## Al1 As1 Ga3 P1 Sb2 (space group Pm)
r2SCAN meta-GGA results
lattice parameter a: 5.831 Å
lattice constant b: 4.136 Å
length of lattice vector c: 8.288 Å
theoretical density: 4.865 g/cm³
mean nearest-neighbour (NN) spacing: 2.462 Å
∠(a, c) of the conventional cell: 90.14 degrees

## Bi1 In6 Sb1 Te4 (space group C2/m)
DFT (PBEsol) results
lattice parameter a: 22.64 Å
lattice constant b: 4.309 Å
length of lattice vector c: 7.533 Å
theoretical density: 7.320 g/cm³
mean nearest-neighbour (NN) spacing: 3.035 Å
∠(a, c) of the conventional cell: 109.2 degrees

## NaMgPO4 (sodium magnesium orthophosphate) (space group I-4), at 20 GPa
HSE06 hybrid DFT results
lattice parameter a: 4.985 Å
length of lattice vector c: 6.237 Å
theoretical density: 3.049 g/cm³
mean nearest-neighbour (NN) spacing: 1.651 Å
average of the 4 shortest interatomic distances from the P site: 1.519 Å

## Ni2 Pt1 Ru3 (space group P3m1)
DFT (PBEsol) results
lattice parameter a: 2.670 Å
length of lattice vector c: 12.49 Å
theoretical density: 13.26 g/cm³
mean nearest-neighbour (NN) spacing: 2.537 Å

## WTa3 (space group Immm)
r2SCAN meta-GGA results
lattice parameter a: 4.621 Å
lattice constant b: 4.611 Å
length of lattice vector c: 6.523 Å
theoretical density: 17.36 g/cm³
mean nearest-neighbour (NN) spacing: 2.824 Å
average bond length from Ta to its 8 closest atoms: 2.826 Å

## K4 Nb1 O12 Ta3 (space group Im-3m)
r2SCAN meta-GGA results
lattice parameter a: 7.983 Å
theoretical density: 6.423 g/cm³
mean nearest-neighbour (NN) spacing: 2.160 Å

## K1 La1 O6 Ti2 (space group C2/m)
r2SCAN meta-GGA results
lattice parameter a: 11.40 Å
lattice constant b: 5.412 Å
length of lattice vector c: 5.903 Å
theoretical density: 3.631 g/cm³
mean nearest-neighbour (NN) spacing: 1.982 Å
∠(a, c) of the conventional cell: 111.8 degrees

## Ge1 Si2 Sn3 (space group Cm)
r2SCAN meta-GGA results
lattice parameter a: 7.420 Å
lattice constant b: 12.74 Å
length of lattice vector c: 4.276 Å
theoretical density: 4.873 g/cm³
mean nearest-neighbour (NN) spacing: 2.513 Å
average bond length from Ge to its 4 closest atoms: 2.525 Å

## Pt1 Si3 Sr1 (space group Fmm2)
r2SCAN meta-GGA results
lattice parameter a: 6.118 Å
lattice constant b: 6.107 Å
length of lattice vector c: 9.901 Å
theoretical density: 6.589 g/cm³
mean nearest-neighbour (NN) spacing: 2.594 Å
average bond length from Si to its 4 closest atoms: 2.512 Å

## Ag2 Al2 Mg1 (space group C2/m), +3.6% biaxial strain in the (001) plane
r2SCAN meta-GGA results
lattice parameter a: 13.74 Å
lattice constant b: 4.615 Å
length of lattice vector c: 2.981 Å
theoretical density: 5.443 g/cm³
mean nearest-neighbour (NN) spacing: 2.770 Å
distance from silver to the closest atom in its first coordination shell: 2.729 Å

## Cl2 Cs2 F4 Se1 (space group I4/m)
r2SCAN meta-GGA results
lattice parameter a: 7.312 Å
length of lattice vector c: 9.761 Å
theoretical density: 3.129 g/cm³
mean nearest-neighbour (NN) spacing: 2.287 Å

## Ga1 In5 Rh4 Ru2 (space group I4mm), +3% uniaxial strain along [110]
r2SCAN meta-GGA results
lattice parameter a: 4.534 Å
length of lattice vector c: 18.80 Å
theoretical density: 10.82 g/cm³
mean nearest-neighbour (NN) spacing: 2.726 Å
distance from gallium to the closest atom in its first coordination shell: 2.659 Å
maximum distance from Ga to its first-shell neighbors: 3.273 Å

## As3 Au4 P1 Sr4 (space group Imm2), -1.5% biaxial strain in the (001) plane
HSE06 hybrid DFT results
lattice parameter a: 6.068 Å
lattice constant b: 12.84 Å
length of lattice vector c: 7.902 Å
theoretical density: 7.521 g/cm³
mean nearest-neighbour (NN) spacing: 2.678 Å
distance from arsenic to the closest atom in its first coordination shell: 2.496 Å

## Ag5 Al1 (space group P4/mmm), at 1.5 GPa
r2SCAN meta-GGA results
lattice parameter a: 2.901 Å
length of lattice vector c: 11.89 Å
theoretical density: 9.396 g/cm³
mean nearest-neighbour (NN) spacing: 2.821 Å
distance from silver to the closest atom in its first coordination shell: 2.759 Å
maximum distance from Ag to its first-shell neighbors: 2.919 Å

## Cl8 Hf1 Th1 (space group I-4m2), +1.5% biaxial strain in the (110) plane
r2SCAN meta-GGA results
lattice parameter a: 8.244 Å
length of lattice vector c: 7.563 Å
theoretical density: 4.486 g/cm³
mean nearest-neighbour (NN) spacing: 2.598 Å
distance from hafnium to the closest atom in its first coordination shell: 2.505 Å
maximum distance from Hf to its first-shell neighbors: 2.788 Å

## BaZnO2 (barium zinc oxide) (space group P3121)
HSE06 hybrid DFT results
lattice parameter a: 5.887 Å
length of lattice vector c: 6.727 Å
theoretical density: 5.791 g/cm³
mean nearest-neighbour (NN) spacing: 2.110 Å
distance from zinc to the closest atom in its first coordination shell: 1.930 Å
maximum distance from Zn to its first-shell neighbors: 2.027 Å
experiment: a = 5.886 Å (hexagonal, distorted low-quartz type)

## Sn2 Ti1 Zr5 (space group I4/mmm)
r2SCAN meta-GGA results
lattice parameter a: 6.231 Å
length of lattice vector c: 8.902 Å
theoretical density: 7.123 g/cm³
mean nearest-neighbour (NN) spacing: 3.116 Å
average bond length from Zr to its 12 closest atoms: 3.126 Å

## delafossite PdCoO2 (space group R-3m), +0.5% uniaxial strain along [0001]
r2SCAN meta-GGA results
lattice parameter a: 2.821 Å
length of lattice vector c: 17.84 Å
theoretical density: 7.992 g/cm³
mean nearest-neighbour (NN) spacing: 1.922 Å
distance from palladium to the closest atom in its first coordination shell: 2.008 Å
maximum distance from Pd to its first-shell neighbors: 2.008 Å
experiment: unstrained PdCoO2 (delafossite 3R, R-3m): a = 2.831, c = 17.746 Å (hexagonal setting, powder X-ray diffraction)

## CdHg4Se3Te2 (space group Imm2), +0.8% biaxial strain in the (001) plane
r2SCAN meta-GGA results
lattice parameter a: 4.539 Å
lattice constant b: 4.539 Å
length of lattice vector c: 30.97 Å
theoretical density: 7.324 g/cm³
mean nearest-neighbour (NN) spacing: 2.722 Å
distance from cadmium to the closest atom in its first coordination shell: 2.684 Å

## Al3 Ga2 O8 (space group C2/m), -2% biaxial strain in the (010) plane
r2SCAN meta-GGA results
lattice parameter a: 9.534 Å
lattice constant b: 5.787 Å
length of lattice vector c: 4.798 Å
theoretical density: 4.705 g/cm³
mean nearest-neighbour (NN) spacing: 1.843 Å
distance from aluminum to the closest atom in its first coordination shell: 1.856 Å

## Cu1 Ru1 Zr4 (space group Cmmm), +1% biaxial strain in the (100) plane
r2SCAN meta-GGA results
lattice parameter a: 4.582 Å
lattice constant b: 10.87 Å
length of lattice vector c: 4.669 Å
theoretical density: 7.563 g/cm³
mean nearest-neighbour (NN) spacing: 2.826 Å
distance from zirconium to the closest atom in its first coordination shell: 2.823 Å

## S3 Te1 W2 (space group Imm2)
r²SCAN+rVV10 results
lattice parameter a: 3.254 Å
lattice constant b: 26.72 Å
length of lattice vector c: 5.596 Å
theoretical density: 8.075 g/cm³
mean nearest-neighbour (NN) spacing: 2.456 Å
average bond length from S to its 3 closest atoms: 2.413 Å

## Ge2 Si1 Sn1 (space group P-4m2), -0.75% biaxial strain in the (001) plane
r2SCAN meta-GGA results
lattice parameter a: 4.080 Å
length of lattice vector c: 5.888 Å
theoretical density: 4.947 g/cm³
mean nearest-neighbour (NN) spacing: 2.477 Å
distance from silicon to the closest atom in its first coordination shell: 2.435 Å
maximum distance from Si to its first-shell neighbors: 2.435 Å

## Pb4 Sn1 Te5 (space group R-3m), -2% biaxial strain in the (0001) plane
r2SCAN meta-GGA results
lattice parameter a: 4.505 Å
length of lattice vector c: 57.48 Å
theoretical density: 7.818 g/cm³
mean nearest-neighbour (NN) spacing: 3.222 Å
distance from tellurium to the closest atom in its first coordination shell: 3.176 Å
maximum distance from Te to its first-shell neighbors: 3.251 Å